1. L12 NbRu3 in Pm-3m, -1.2% uniaxial strain along [110]: vdW-DF3-opt1 density of electronic states g(E) within roughly 0.2 eV on either side of the Fermi level 1.135 states/eV per atom, average vF 4.734 10⁵ m/s
2. Nb₆GaGe in Pm3̄: WC (remark: doubtful: it includes the strain energy of another functional's geometry) formation energy from the elements -0.26 eV/atom
3. Sc3Co2Al4 in P-6, no spin: DFT (LDA) density of electronic states g(E) within roughly 0.2 eV on either side of the Fermi level 0.704 states/eV per atom
4. ordered Cd₀.₈Zn₀.₂S in I4̄m2: DFT (r2SCAN) cell volume per atom 24.2 Å³/atom
5. lonsdaleite Ge: DFT-PBEsol cell volume per atom 22.8 Å³/atom [lab value: Ge (Fd-3m): volume = 22.64 Å³/atom (298 K, diffraction)]
6. C₄H₄AlI₃N₂ in P1̄: HSE06+D3(BJ) (remark: doubtful) directionally averaged hole effective mass (harmonic mean) 2.102 mₑ
7. TiNi₂Si₆ in Immm, +2% (010) biaxial strain: DFT (r2SCAN) cell volume per atom 14.3 Å³/atom
8. WCo₃Si₄ in R3: LAK (remark: doubtful: it includes the strain energy of another functional's geometry) formation energy from the elements -0.06 eV/atom
9. PtPdHgIn in Pmmm, external pressure of 12 GPa: DFT (r2SCAN) density of electronic states g(E) within roughly 0.2 eV on either side of the Fermi level 0.393 states/eV per atom, average vF 7.347 10⁵ m/s
10. ordered Hf₀.₅Ti₀.₅MoO₅ in P1̄, +2.4% uniaxial strain parallel to [001]: HLE17 calculated Eg (direct) 2.099 eV
11. ordered Sr₀.₅Ca₀.₅O₂ in C2: HLE17 conduction-band effective mass 1.59 mₑ
12. CsBaTeF in P4/nmm: hybrid DFT (HSE06) calculated Eg (direct) 2.059 eV
13. IrRh₂Co₂Pt₃ in Fmmm: MACE-MPA-0 (machine-learned potential) cell volume per atom 14.1 Å³/atom
14. ordered Rb₁.₅Li₀.₅AgBi in Pm: DFT-PBEsol calculated E_gap 0.61 eV
15. alpha-Sr₂VO₄ in I4/mmm, -0.5% (100) biaxial strain: DFT-PBEsol cell volume per atom 12.8 Å³/atom [lab value: unstrained Sr2VO4 (I4/mmm): volume = 13.22 Å³/atom (diffraction)]
16. B19 WIr in Pmma, -1.2% uniaxial strain parallel to [001]: r2SCAN+D3(BJ) calculated E_gap 0.00 eV